Simulation summary

## B1 LaAs, ε_[110] = +0.5%, uniaxial
optB88-vdW results
cell volume per atom: 30.0 Å³/atom
experimental value: unstrained LaAs (Fm-3m): volume 28.72 Å³/atom (diffraction)

## ordered Si0.5Ge0.5 (R-3m)
PBEsol results
cell volume per atom: 21.3 Å³/atom